chalcopyrite silver indium diselenide
functional: PBE0
theoretical bandgap: 1.6 eV
observed: band gap = 1.2 eV (powder, optical band gap)

Bi₃Sb₂S₂ in C2/m, No. 12
functional: PBEsol
theoretical bandgap: 0.0 eV

CuAuAl₂Se₄ in I4̄, No. 82, at p = 2 GPa
functional: HSE06
theoretical bandgap: 1.9 eV

CsMg₃ZnPAs₂ in Pmm2, No. 25, -1.5% biaxial strain parallel to (010)
functional: QSGW
theoretical bandgap: 1.9 eV

GeAs₂Te₄ in R3̄m, No. 166
functional: EV93
theoretical bandgap: 0.2 eV

K₄TlInCl₆ in C2/m, No. 12
functional: CAM-B3LYP
theoretical bandgap: 7.0 eV

LiAgSO₄ in I4̄, No. 82
functional: B1WC
theoretical bandgap: 4.5 eV

corundum-type Mg₄Ta₂O₉, +2% biaxial strain parallel to (112̄0)
functional: HSEsol
theoretical bandgap: 5.8 eV

silicon(IV) selenide in P2₁/c, No. 14, [010] axis strained uniaxially by -2%
functional: r²SCAN
theoretical bandgap: 2.5 eV
observed: unstrained SiSe2 (phase not stated): band gap = 2.4 eV

LuAlSi₂ in P3̄m1, No. 164
functional: WC
theoretical bandgap: 0.0 eV

Co₃Ag₃Sn₂ in P4̄m2, No. 115
functional: PBEsol+DMFT
theoretical bandgap: 0.0 eV

Cd₂As₃I in C2/c, No. 15, -1% biaxial strain parallel to (010)
functional: HSE06@PBE
theoretical bandgap: 1.3 eV

YbRuO₃ in Pnma, No. 62
functional: HSE06
remark: doubtful
theoretical bandgap: 1.0 eV

Cd₃Be₂S₅ in Imm2, No. 44
functional: HSE06
theoretical bandgap: 2.9 eV

In3BiO7 in Cmcm
functional: PBEsol
theoretical bandgap: 0.0 eV

PbCaSn₂O₆ in P4/mmm, No. 123
functional: GW (G0W0 from HSE06)
theoretical bandgap: 3.9 eV

Hf6Bi2P in P-62m
functional: HSE06
theoretical bandgap: 0.0 eV

SiO2 in P6322, -0.8% uniaxial strain along [11-20]
functional: HSE06
theoretical bandgap: 7.3 eV
observed: unstrained SiO2 (hexagonal, P3121): band gap = 8.9 eV (direct)

O₂BrF in Cc, No. 9, at p = 1 GPa
functional: HSE06+D3
theoretical bandgap: 4.4 eV

Pb₆H₁₈F₂N₂Pd in C2/m, No. 12
functional: HSE06
theoretical bandgap: 2.1 eV

Ba₄BiI₅ in Immm, No. 71, [010], [001] shear strain component = +1.12%
functional: PBEsol
theoretical bandgap: 1.1 eV

AgNa₂VSe₄ in I4̄2m, No. 121
functional: HSE06
theoretical bandgap: 1.4 eV

ZrNbZn6 in Cmmm, P4/mmm order
functional: r²SCAN
theoretical bandgap: 0.0 eV

Al₃Ga₄P₆As in R3m, No. 160
functional: HSE06
theoretical bandgap: 1.8 eV